Calculations on AuCuSn2 (#164) with SevenNet-0 (machine-learned potential) yield a V/N of 21.3 Å³ per atom.
Calculations on TiMoCoAl (#47) ((010) in-plane biaxial strain of +3%) with PET-OMat-S (machine-learned potential) yield a strain energy of 19.29 meV per atom and an avg. in-plane stress (+ = tension) of 7.088 GPa.
Calculations on SnHf3O8 (#156) ((10-10) in-plane biaxial strain of -1%) with MACE-MPA-0+D3(BJ) (machine-learned potential) yield a V/N of 29.3 Å³ per atom.
With PBE+U, we obtain for MgGd2Si2 (#127) a unit-cell edge length a of 7.244 Å and a lattice constant c of 4.268 Å.
Calculations on double perovskite LiSr2ReO6 (#225) with r2SCAN yield an incompressibility of 105 GPa.
Calculations on ScInAl2O6 (P-3m1) with r2SCAN yield a computed direct band gap of 3.829 eV.
With PBEsol, we obtain for InGaP2 (#115) (in the InGaAs2 lattice) a computed direct band gap of 0.237 eV. In the lab, unstrained Ga0.5In0.5P (alloy, F-43m) shows a band gap of 1.9 eV (298 K, direct, random alloy (disordered Ga/In)).
Calculations on Ag2TaAsO6 (#148) with LDA yield a computed direct band gap of 1.172 eV.
With HSE03, we obtain for Ga2AlN3 (#146) a computed bandgap energy of 3.46 eV. In experiments on Ga2AlN3 (alloy, P63mc), the band gap is 4.09 eV (film, photoluminescence peak).
Calculations on WTi2VO8 (C2/m) with PET-OMat-S (machine-learned potential) (remark: without LO-TO splitting) yield a highest phonon wavenumber at q = 0 (without LO–TO splitting) of 765 cm^-1.
Calculations on bcc barium metal with PBEsol yield a polycrystalline Poisson's ratio ν (Hill average) of 0.221. As measured, Ba (Im-3m) has a Poisson's ratio of 0.276 (bcc (A2)).
With PBE, we obtain for TaSi3Ge4 (P-43m) a heat of formation of 0.42 eV per atom.